Computed values

| Formula | Space group | System | Method | Volume [Å³/atom] | measured |
|---|---|---|---|---|---|
| PtS | P42/mmc | at 3 GPa | LDA | 18 | PtS (P42/mmc) at ambient pressure: volume = 18.36 Å³/atom (diffraction) |
| Sr2OTe | P4/nmm | - | r2SCAN | 27 | - |
| rhombohedral MgCd$_{4}$S$_{2}$Te$_{3}$ | R3m, rhombohedral | - | MACE-MPA-0 (machine-learned potential) | 32 | - |
| hexagonal LiCaBi | P6$_{3}$mc, hexagonal | - | r2SCAN | 32 | - |
| monoclinic Cd$_{4}$Hg$_{2}$S$_{3}$TeSe$_{2}$ | Cm, monoclinic | -3.6% (001) biaxial strain | Stillinger-Weber (force field) | 26 | - |
| CsCl-type LiPd | Pm-3m | +2% biaxial strain in the (111) plane | r2SCAN | 13 | unstrained LiPd (Pm-3m): volume = 13.31 Å³/atom (diffraction) |
| In3PtSn8 | Pm-3m | - | HSE06 | 28 | - |
| monoclinic LaGdY$_{2}$Bi$_{2}$ | C2/m, monoclinic | - | HISS | 31 | - |
| tetragonal InMnSn | P4/nmm, tetragonal | - | r2SCAN | 22 | - |
| SiC | P3m1 | +3% biaxial strain in the (11-20) plane | BEEF-vdW | 11 | unstrained SiC (24-layer polytype, R3m): volume = 10.37 Å³/atom (diffraction) |
| SnSe2O6 | P21/c | -1.2% biaxial strain in the (100) plane | PBEsol | 15 | - |
| triclinic HgTlAlSeTe$_{3}$ | P1, triclinic | - | PET-OMAD-S (machine-learned potential) | 32 | - |